Within r²SCAN, CrTiO2N [P-1] is found to have a crystal density of 4.83 g/cm3 and an atomisation energy per atom of 6.01 eV atom⁻¹.

Within r²SCAN, the (01-15) surface of MnCo4 [R-3m] is found to have a WF of 4.8 eV.

Within r2SCAN, from the optical spectrum, Sr6CaBi2F10 [Cmmm] is found to have a free-carrier plasma energy of 3.48 eV.

InWO4 [Pnma] was studied in TASK, where its theoretical direct–fundamental bandgap difference (TASK) equals 0.03 eV.

The (111) face of C49 TiSi2 was studied in r2SCAN+rVV10, where its E_surf equals 1.9 J m-2.

SiB4P3 [P-43m] (spin-orbit: if heavy) was studied in r2SCAN with the coupling to phonons, where its γ (r2SCAN, with SOC correction if any) equals 7.86 mJ/(mol K²).

When CaWO4 (I41/a) is measured, the volume is 13.03 Å³/atom (diffraction). Within r²SCAN, CaWO4 [C2/m] is found to have a V/N of 17 Å3/atom.

Within r2SCANh, In3Sn3RuSi2AsO8 [R3m] is found to have a V/N of 15 Å3/atom.

Within GGA-PBEsol, Ta3CN [R3m] is found to have a magnetic moment of 0.0 Bohr magnetons per atom.

Within r²SCAN, NaBa4Sc2B8O18Cl3 [P42nm] is found to have a piezoelectric coefficient e33 along the direction of its maximum of 0.73 C m⁻², a maximum longitudinal piezoelectric coefficient d33 of 9.5 pC/N, a largest g33 over all crystal orientations of 123.9 mV m/N, a maximum shear piezoelectric coefficient of 11.1 pC/N, a piezoelectric d coefficient for hydrostatic loading of 3.1 pC/N and a maximum electromechanical coupling coefficient k_t² of 7.2 %.

La2CuGe3 [P-6m2] was studied in r²SCAN, where its compression modulus equals 75 GPa.

Within r2SCAN+rVV10, the (100) face of TlSe-type InGaSe2 (remark: perhaps lowered by a distortion) is found to have an E_surf of 0.3 J m-2.

Si2BP [I-42d] was studied in r²SCAN, where its crystal density equals 2.67 g/cm3, its energy relative to the most stable decomposition products equals 38 meV per atom and its atomisation energy per atom equals 4.93 eV atom⁻¹.

Within r²SCAN, the (210) face of Ba6CeO8 [Fm-3m] is found to have an E_surf of 0.7 J m-2.

TaW2B [Cmcm] was studied in r²SCAN, where its crystal density equals 16.79 g/cm3, its energy relative to the most stable decomposition products equals 134 meV per atom, its atomisation energy per atom equals 7.84 eV atom⁻¹ and its total density of states (TDOS) at EF equals 0.39 per eV per atom.

CaSnN2 [Pca21] was studied in r2SCAN+rVV10, where its V/N equals 16 Å3/atom.